Simulation summary

| compound | symmetry | system | functional | remark | result | measured |
|---|---|---|---|---|---|---|
| BiP2O6F | #14 | - | r2SCAN+rVV10 | - | magnetic moment 0.00 μ_B/atom | - |
| PtInSi2 | #2 | - | DFT-r2SCAN | - | volume 18.9 Å^3/atom | - |
| CaCo2AlSi2 | #65 | - | DFT-r2SCAN | - | calculated density 4.56 g/cm^3; ΔE vs. competing phases 184 meV/atom; cohesion energy 4.44 eV/atom; electronic DOS g(EF) 0.65 per eV per atom | - |
| GaGe3N5 | Pm | - | DFT-r2SCAN | - | magnetic moment 0.00 μ_B/atom | - |
| LiHfNiAl | #216 | (331) facet, spin polarization neglected | DFT-r2SCAN | may be polar | specific surface energy 1.93 J m-2 | - |
| TiAsTe | Immm | - | r2SCAN+rVV10 | - | volume 20.0 Å^3/atom | volume = 20.00 Å³/atom (153 K, diffraction) |
| BiAuSc2O6 | #12 | - | r2SCAN+rVV10 | - | magnetic moment 0.00 μ_B/atom | - |
| MnVO2 | R-3m | - | DFT-r2SCAN | - | K0 173 GPa | - |
| Li3Be2(PO4)F4 | #82 | - | DFT-r2SCAN | - | calculated density 2.48 g/cm^3; ΔE vs. competing phases 43 meV/atom; cohesion energy 5.16 eV/atom | - |
| PbFe2TeO6 | #36 | - | r2SCAN+U | - | maximum magnetic moment on an individual atom 3.79 μB; magnetization 0.00 T; energy of the lowest non-ferromagnetic order relative to the ferromagnetic state -166 meV per magnetic atom | - |
| MgAl3GeN5 | #4 | - | DFT-r2SCAN | - | ΔE vs. competing phases 12 meV/atom; cohesion energy 5.29 eV/atom | - |
| KCuS | P63/mmc | - | r2SCAN+rVV10 | - | calculated density 3.54 g/cm^3; ΔE vs. competing phases 14 meV/atom; cohesion energy 3.55 eV/atom | - |
| MgFeCu2 | #8 | - | DFT-r2SCAN | the magnetic order is undecided | maximum magnetic moment on an individual atom 2.85 μB; magnetization 0.57 T; abs((N_↑ − N_↓)/(N_↑ + N_↓)) at EF 21 %; energy of the lowest non-ferromagnetic order relative to the ferromagnetic state 0.0 meV per magnetic atom | - |
| GaWN3 | #31 | - | DFT-r2SCAN | - | magnetic moment 0.00 μ_B/atom | - |
| BaCu2S2 | #141 | (100) facet | DFT-r2SCAN | - | specific surface energy 0.37 J m-2 | - |
| HoPtAu | #189 | (10-10) facet | DFT-r2SCAN | - | workfunction 3.34 eV | - |